Compound; Symmetry; System; Functional; Remark; Result; measured
TaNbGe; No. 156; -; DFT-PBE; -; formation energy per atom 0.04 eV atom⁻¹; -
TiCo2Al2; No. 139; -; PET-OMat-S (machine-learned potential); -; wavenumber of the lowest-lying optical phonon at the Brillouin zone centre (negative if imaginary) 164.6 1/cm; -
Li2AlGa2As; No. 156; under biaxial strain of +1.5% in the (10-10) plane; DFT-PBEsol; -; "density of states N(E) averaged over approximately E_F ± 0.2 eV 0.208 states/eV per atom; strain energy E_s 2.261 meV per atom; mean biaxial stress (tension positive) 1.315 GPa"; -
SrB6; No. 221; uniaxially strained by -0.8% along [110]; PET-OMAD-S (machine-learned potential); -; "strain energy E_s 0.538 meV per atom; tension-positive uniaxial stress -2.013 GPa"; -
Ge3Br2I4; P-3m1; -1% biaxial strain in the (0001) plane; optB88-vdW; -; theoretical E_g 1.01 eV; -
Cs4BiTaCl12; No. 166; under biaxial strain of -0.5% in the (0001) plane; PBE0@PBE; -; theoretical minimum direct band gap 3.069 eV; -
ZnMnSeS; No. 156; under biaxial strain of -1.6% in the (0001) plane; MACE-MPA-0 (machine-learned potential); -; "strain energy E_s 2.891 meV per atom; mean biaxial stress (tension positive) -1.268 GPa"; -
GeSi3O8; P-4; -; DFT-PBE; -; effective mass of electrons 0.60 m0; -
BiSbO4; No. 65; uniaxial ε_[010] = +2.4%, ε_⊥ = 0; DFT-PBE; -; low-frequency dielectric constant 31.6; unstrained BiSbO4 (C2/c): static permittivity = 19.3 (powder, microwave dielectric measurement)
WPt; No. 129; -; PET-OMat-S (machine-learned potential); -; wavenumber of the lowest-lying optical phonon at the Brillouin zone centre (negative if imaginary) 50.36 1/cm; -
HgTiPt2; Fm-3m; -; MACE-MPA-0 (machine-learned potential); -; formation energy per atom -0.41 eV atom⁻¹; -
Hf3ScTi4Si8; Pm; +0.8% biaxial strain in the (001) plane; DFT-PBE; -; density of states N(E) averaged over approximately E_F ± 0.4 eV 0.408 states/eV per atom; -
MgCdTe2; P-4m2; -0.8% uniaxial strain along [001]; DFT-PBE; -; cell volume per atom 35.3 Å³/atom; -
HfTi5C3N3; Cm; +3.6% biaxial strain in the (100) plane; DFT-r2SCAN; -; "largest N–ligand distance in the first coordination shell 2.279 Å; out-of-plane strain ε_⊥ for the (100) orientation -1.638 %"; -
TiSi; No. 65; -; PBE+rVV10L; -; cell volume per atom 14.5 Å³/atom; -
SnZrSe2Te2; -; sheet; MS2; doubtful; electron work function 5.47 eV; -